Task: estimate the LDA result for W<sub>4</sub>Se<sub>3</sub>S<sub>3</sub>Te<sub>2</sub> (P1).
Answer: m<sub>h</sub>* (harmonic average over directions) 0.921 m_e

Q: What does GGA-PBEsol give for RaSnCl<sub>3</sub>F<sub>3</sub> (P1)?
A: The formation enthalpy is -2.32 eV/atom.

Q: What does HSE give for TiVWSi<sub>6</sub> (Fmm2)?
A: The calculated band gap E<sub>g</sub> is 0.00 eV.

Q: What does GGA-PBEsol give for SrIrPdGa<sub>2</sub> (I-4m2)?
A: The DOS within ~0.2 eV of E<sub>F</sub> is 0.459 states/eV per atom, the Voigt–Reuss–Hill shear modulus is 44.05 GPa, the E<sub>VRH</sub> is 113.9 GPa, the elastic stiffness constant C<sub>11</sub> is 139.9 GPa, the elastic stiffness constant C<sub>12</sub> is 73.30 GPa and the elastic stiffness constant C<sub>13</sub> is 69.19 GPa.

Task: estimate the r²SCAN+SOC result for W<sub>2</sub>Nb<sub>5</sub> (R-3m) (same cell size and shape as Ta<sub>2</sub>Nb<sub>5</sub>).
Answer: DOS within ~0.2 eV of E<sub>F</sub> 1.138 states/eV per atom

Task: estimate the r²SCAN result for Mg<sub>2</sub>Cd<sub>4</sub>SeS<sub>3</sub>Te<sub>2</sub> (P1).
Answer: volume per atom 28.2 Å3/atom

Q: What does r²SCAN give for ordered LaAl<sub>0.25</sub>Ga<sub>0.75</sub> (Cm) (biaxially strained by +2% in the (001) plane, cell otherwise fixed) (remark: without LO-TO splitting)?
A: The highest optical phonon frequency at Γ is 251 cm-1.

Q: What does r²SCAN give for ScPtAgIn (F-43m) (remark: doubtful: two programs disagree under PBEsol)?
A: The electron-phonon coupling constant λ is 0.508.

Task: estimate the GGA-PBEsol result for ZnCd2Al3Bi3Te3 (Cm) (remark: doubtful: the gap is so narrow that the bands may be crossed or inverted).
Answer: calculated direct band gap 0.090 eV

Q: What does LDA give for SnCd2SSe2 (P3m1)?
A: The volume per atom is 22.3 Å3/atom.

Q: What does HSE give for B<sub>5</sub>Al<sub>3</sub>P<sub>5</sub>As<sub>3</sub> (P3m1)?
A: The calculated band gap E<sub>g</sub> is 0.49 eV.

Q: What does PET-OMAD-S (machine-learned potential) give for MoRuHg (I4mm) (on the lattice of MoRuAu) (remark: without LO-TO splitting)?
A: The highest optical phonon frequency at Γ is 226 cm-1.

Task: estimate the optPBE-vdW result for CsBeCl<sub>3</sub> (C2/m).
Answer: calculated band gap E<sub>g</sub> 5.83 eV

Q: What does r²SCAN+D3(BJ) give for Cd<sub>2</sub>Be<sub>4</sub>S<sub>5</sub>Se (R3m)?
A: The m<sub>h</sub>* (harmonic average over directions) is 0.753 m_e.

Q: What does optB88-vdW give for YScZnAg (F-43m)?
A: The volume per atom is 21.5 Å3/atom.

Task: estimate the LDA result for In3AlAs2Sb2 (Pmm2) (+2% uniaxial strain along [010]).
Answer: volume per atom 29.4 Å3/atom

Q: What does r²SCAN+D4 give for cubic spinel zinc indate?
A: The highest phonon frequency at q = 0 for the cell used in the calculation is 602.7 cm-1.

Task: estimate the HSE03 result for Ge2IrNi2Pd (P4mm).
Answer: calculated band gap E<sub>g</sub> 0.00 eV

Task: estimate the SCAN result for W<sub>2</sub>TaAl (P4<sub>2</sub>/mmc).
Answer: calculated band gap E<sub>g</sub> 0.00 eV

Q: What does LDA give for Bi<sub>3</sub>S<sub>3</sub>Se<sub>2</sub> (I4/mmm) (remark: doubtful: it relaxed to a cell whose proportions differ from the given one's by over 8%)?
A: The volume per atom is 23.9 Å3/atom.

Task: estimate the HSE result for LiLaS<sub>2</sub> (R-3m).
Answer: mass per unit volume 3.793 g cm⁻³, mean nearest-neighbor separation 2.837 angstrom, lattice parameter a 4.146 angstrom, c lattice constant 18.53 angstrom and average nearest-neighbor distance at the 6-coordinate S site 2.848 angstrom

Task: estimate the WC result for SnGeSi8C2 (Cm).
Answer: DOS within ~0.4 eV of E<sub>F</sub> 0.169 states/eV per atom

In the lab, ScPt (Pm-3m) shows a volume of 17.45 Å³/atom (diffraction).
Q: What does SevenNet-l3i5 (machine-learned potential) give for ScPt (Cmcm)?
A: The volume per atom is 19.1 Å3/atom.

Task: estimate the r²SCAN result for Fe<sub>3</sub>Ni<sub>3</sub>Ga<sub>2</sub> (Fmmm).
Answer: formation enthalpy -0.17 eV/atom